Formula	Space group	System	Functional	Remark	B0 [GPa]	measured
TiNbRh₄Al₂	Pmm2	-	PET-OMat-S (machine-learned potential)	-	175	-
Cd₂InVO₆	C2/m	-	DFT-PBEsol	-	179	-
SnSi₂Ge₃	Cm	Cm order	GFN1-xTB (tight binding)	-	72	-
In₃P₂Sb	P3m1	-	MACE-MPA-0 (machine-learned potential)	-	53	-
rock-salt TiN	Fm-3m	-	DFT-PBEsol	-	301	bulk modulus = 282 GPa (powder, radial X-ray diffraction in a diamond-anvil cell at 54.7 degrees)
Ni₆GaSi₂	P6̄2m	-	PET-OMat-S (machine-learned potential)	-	187	-
HfNb2N3	C2/m	-	SevenNet-l3i5 (machine-learned potential)	-	263	-
zinc-blende ZnTe	-	-	r²SCAN+D4	-	51	bulk modulus = 51 GPa (cubic ZnS type, mean cation polyhedral modulus, equals crystal's by symmetry)
MgGdFe₄	F4̄3m	-	PET-OMat-S (machine-learned potential)	not the ground state	58	-
In₂Ga₂P₂SbAs	Cm	-	PET-MAD-S 1.6 (machine-learned potential)	-	60	-
Ga₂TeSe	P6̄m2	-	SevenNet-0+D3(BJ) (machine-learned potential)	-	27	-
h-ScN	-	started as wurtzite	DFT-PBEsol	-	172	ScN (Fm-3m): bulk modulus = 221 GPa (powder, synchrotron XRD in a diamond anvil cell to 53.9 GPa)